PBEsol predicts that LiPtGa intermetallic [P-3m1] has a volume of 14 A^3/atom. r2SCAN predicts that AcTiO3 [Pnma] has a volume of 13 A^3/atom. r2SCAN+rVV10 gives ordered Sn₀.₅Ge₀.₅Te [R3m] a volume of 30 A^3/atom. r2SCAN+rVV10 gives the potassium gallium bismuth antimonide KGaBiSb₃ [Pnma] a volume of 33 A^3/atom. HSE06 predicts that Ga₃O₃N [P6₃/m] has a volume of 13 A^3/atom. r2SCAN+rVV10 predicts that TiTa2SbTe6 [Fmm2] has a volume of 24 A^3/atom. r2SCAN+rVV10 gives KHg₂NbMo₂Te₃Se₃ [P31m] a volume of 25 A^3/atom. HSE06+D3 gives the barium magnesium mercury antimonide BaMgHgSb₂ [Pnma] a volume of 30 A^3/atom. r2SCAN0 gives the strontium hafnium oxide Sr₂Hf₃O₈ [C2/m] a volume of 15 A^3/atom. r2SCANh gives the lanthanum bismuth technetium oxide LaBiTc₂O₁₀ [P1] a volume of 16 A^3/atom. r2SCAN gives Zn3As2 [C2/c] a volume of 20 A^3/atom. As measured, Zn3As2 (Pn-3m) has a volume of 19.61 Å³/atom (diffraction). r2SCAN gives Be₂B₂O₅ [Cc] a volume of 7 A^3/atom. HSE06 predicts that K₂ZnGeS₄ [C2/c] has a volume of 28 A^3/atom. r2SCAN gives Ag₃Sn intermetallic [P6₃/mmc] a volume of 19 A^3/atom. As measured, Ag3Sn (Pmmn) has a volume of 18.49 Å³/atom (diffraction). r2SCAN predicts that HfSnTe3 [Fddd] has a volume of 34 A^3/atom. r2SCAN predicts that the scandium magnesium nitride Sc₂Mg₆N [P-3m1] has a volume of 20 A^3/atom.